formula & symmetry & case & theory & remark & result & experimental value \\
\hline
K$_{2}$Mn$_{3}$HfF$_{12}$ & R$\bar{3}$m, rhombohedral & - & PBE+U & - & formation energy from the elements -3.31 eV atom⁻¹ & - \\
Ga$_{4}$Al$_{3}$N$_{4}$P$_{3}$ & Cm, monoclinic & - & PBE+D4 & - & formation energy from the elements -0.63 eV atom⁻¹ & - \\
MgPd$_{6}$Au & P4/mmm, tetragonal & - & EAM (force field) & - & cell volume per atom 15.7 Å^3/atom & - \\
Ti$_{4}$Cu$_{5}$Ni & P4/mmm, tetragonal & - & PBE & doubtful & net magnetic moment μ 0.29 μB/atom & - \\
Al2InGaN4 & P4/mmm & at 2 GPa & PBE+D3 & doubtful & hole effective mass m$_{h}$* harmonically averaged over directions 0.448 m_0 & - \\
InGaO$_{3}$ & R3c, rhombohedral & - & r2SCAN & - & cell volume per atom 11.0 Å^3/atom & InGaO3 (P63/mmc): volume = 11.42 Å³/atom (diffraction) \\
TiZrSe$_{2}$Te$_{2}$ & - & free-standing 2D crystal, lattice fixed to that of HfZrSe$_{2}$Te$_{2}$ & LDA & - & calculated electronic band gap 0.00 eV & - \\
MgZn$_{7}$O$_{8}$ & Pm, monoclinic & ε_[010] = +0.8%, uniaxial & PBE & - & longest Mg–neighbour distance in the first coordination sphere 1.997 Å; average transverse strain -0.282 % & - \\
W$_{4}$Se$_{5}$Te$_{3}$ & Cm, monoclinic & +5.4% shear, axes [100] and [010] & PBE & - & calculated electronic band gap 0.80 eV & - \\
Sb$_{4}$Se$_{3}$Te$_{3}$ & Pmn2$_{1}$, orthorhombic & -0.5% biaxial strain parallel to (010) & r²SCAN+D3(BJ) & - & calculated lowest direct bandgap 0.567 eV & - \\
Y3NbO7 & Cmmm & at 20 GPa & PW91 & doubtful & electron effective mass m* 0.91 m_0 & - \\
Ba$_{3}$SrO$_{4}$ & Pm$\bar{3}$m, cubic & +2.25% shear, axes [110] and [001] & RPBE & - & energy difference ΔE with respect to the unstrained lattice 1.405 meV atom⁻¹; τ 0.927 GPa & - \\
cesium chloride & Pm$\bar{3}$m, cubic & - & MS2 & - & calculated lowest direct bandgap 5.861 eV & band gap = 8.3 eV (CsCl type, mostly low-temperature values) \\
SnSi7 & P-43m & on the lattice of Si7Ge & LDA & - & B$_{0}$ 111 GPa & - \\
thallium indium disulfide-III & - & - & PBEsol & - & formation energy from the elements -0.56 eV atom⁻¹ & - \\
V$_{6}$CuNi & Pm$\bar{3}$, cubic & - & PBE & without LO-TO splitting & ω$_{max}$(Γ) 320 1/cm & - \\
GaAlSe$_{3}$ & C2/m, monoclinic & +2% biaxial strain parallel to (001) & PET-OMat-S (machine-learned potential) & - & cell volume per atom 23.8 Å^3/atom & - \\
Ba$_{3}$Ge$_{2}$ & P4$_{3}$2$_{1}$2, tetragonal & - & PBE+D3(BJ) & - & cell volume per atom 34.8 Å^3/atom & - \\
stannite-type Cu$_{2}$ZnGeTe$_{4}$ & - & ε_[001] = +3%, uniaxial & LDA & - & cell volume per atom 26.5 Å^3/atom & - \\
PtNi$_{3}$Si$_{4}$ & Pm, monoclinic & +1.2% biaxial strain parallel to (010) & PBE & - & DOS within ~0.2 eV of E$_{F}$ 0.298 states/eV per atom; energy difference ΔE with respect to the unstrained lattice 2.195 meV atom⁻¹; mean in-plane stress (negative in compression) 2.366 GPa & - \\
Mg$_{10}$GeBi & C2, monoclinic & +2.4% (001) biaxial strain, out-of-plane dimension fixed & LDA & - & DOS within ~0.4 eV of E$_{F}$ 0.425 states/eV per atom; mean in-plane stress (negative in compression) 2.202 GPa & - \\
TiCrN$_{2}$ & Fd$\bar{3}$m, cubic & - & PBEsol & - & density 5.966 g/cm³; nearest-neighbor distance averaged over all atoms 2.062 Å; cell length a 8.289 Å & - \\
θ-Al2O3 & C2/m & +1% biaxial strain in the (001) plane & rigid-ion Morse (force field) & - & cell volume per atom 9.0 Å^3/atom & unstrained Al2O3 (C2/m): volume = 9.37 Å³/atom (diffraction) \\
W$_{2}$S$_{3}$Se & - & free-standing 2D crystal & PBE & doubtful & electron affinity χ 3.60 eV & - \\